Simulation summary

CdIn2S4 (P-42m) / DFT-HSE06 / atomic volume: 26 Å^3/atom; vs experimental value: CdIn2S4 (Fd-3m): volume 22.48 Å³/atom (diffraction)
Mg2Au3Sb (P-3m1) / DFT-PBEsol / lowest zone-center optical phonon frequency (negative if imaginary): 40.38 1/cm
BaPt5 (P6/mmm) / DFT-r2SCAN / atomic volume: 19 Å^3/atom
vacancy-ordered double perovskite Rb2WCl6 (Fm-3m) / DFT-r2SCAN / electronic density of states near the Fermi level (within about 0.2 eV): 1.279 states/eV per atom
Sc2S3 (R-3c) / DFT-PBEsol / lowest zone-center optical phonon frequency (negative if imaginary): 106.3 1/cm / ⟨ε∞⟩: 8.778 / orientationally averaged refractive index in the long-wavelength limit: 2.963 / linear birefringence (e-ray index minus o-ray index): 0.035
Hg3BeSe2Te2 (Pmm2) / DFT-r2SCAN / atomic volume: 29 Å^3/atom
zinc-blende AlN / DFT-r2SCAN / total (electronic + ionic) dielectric constant: 8; vs experimental value: AlN (F-43m): static permittivity 8.07 (film, from the ellipsometric dielectric function)
Sr3SSe2 (Immm) / DFT-r2SCAN / atomic volume: 30 Å^3/atom
Ir2NiGa (P4/mmm) / DFT-HSE06 / θD from elastic constants: 364.0 K
B2CTe (I-42d) / HLE16 / theoretical minimum direct band gap: 0.829 eV
AgZn2GaO4 (I-42m) / DFT-PBEsol / C33: 138.5 GPa / C44: 24.82 GPa / Voigt-Reuss-Hill Poisson ratio ν_VRH: 0.416 / vL (polycrystal): 5.171 km s⁻¹ / isotropic aggregate VS: 1.957 km s⁻¹ / θD from elastic constants: 284.6 K
MgYPt2Si2 (P-3m1) / MS-PBEl (remark: doubtful: it includes the strain energy of another functional's geometry) / ΔHf: -1.0 eV atom⁻¹
SrCaSb4 (P-1), -1% equibiaxial strain in (001) / DFT-r2SCAN / maximum distance from Ca to its first-shell neighbors: 4.200 Å / out-of-plane strain ε⊥ for the (001) orientation: 0.882 %
CaSnTe2 (P4/mmm), -1.5% biaxial strain in the (001) plane / DFT (LDA) / atomic volume: 29 Å^3/atom
ScZrRuZn (F-43m) / DFT-PBEsol / bulk modulus B0: 137 GPa
InFeB2O6 (R-3), ε_[11-20] = +2%, uniaxial / ωB97X (remark: not the ground state) / maximum spin magnetic moment on a single atom: 4.295 Bohr magnetons
Ti4SiO (P2/m) / DFT-HSE06 / lowest zone-center optical phonon frequency (negative if imaginary): -86.87 1/cm
NaCdClBr2 (P21/m) / DFT-r2SCAN / total (electronic + ionic) dielectric constant: 7
MgHgF4 (P4/mmm) / DFT-r2SCAN / strong-absorption edge at α = 10 × 10⁴ cm⁻¹: 4.418 eV / reflectivity at 589 nm: 6.095 % / refractive index at 589 nm: 1.656 / k (589 nm): 0.000 / refractive index at 193 nm: 1.555 / k (193 nm): 0.363
HfO (P-62m) / MACE-MPA-0 (machine-learned potential) / ω_max(Γ) of the simulation cell: 469.7 1/cm
In3Ga3As2Sb4 (Pmm2) / DFT-HSE06 / theoretical band gap Eg: 0.2 eV
ZnCdSb2P2 (P1) / DFT-PBEsol / ω_max(Γ) of the simulation cell: 411.5 1/cm / CdSbP–ZnSbP mixing energy (C2 endmembers as reference): 4.369 meV per atom
Cd2Hg3STe4 (Cm) / DFT-r2SCAN / lowest zone-center optical phonon frequency (negative if imaginary): 15.63 1/cm
CuGaSe2 (P3m1) / DFT-r2SCAN (remark: metallic, and in good metals electrons carry most of the heat; the lattice part leaves out scattering by electrons, so may be too high) / lowest zone-center optical phonon frequency (negative if imaginary): 47.11 1/cm / κl,avg (300 K): 4.702 W/mK / lattice thermal conductivity κ⊥ (normal to c) at 300 K: 5.346 W/mK / c-axis phonon thermal conductivity κph at T = 300 K: 3.415 W/mK / directionally averaged lattice thermal conductivity at 300 K without isotope scattering: 4.745 W/mK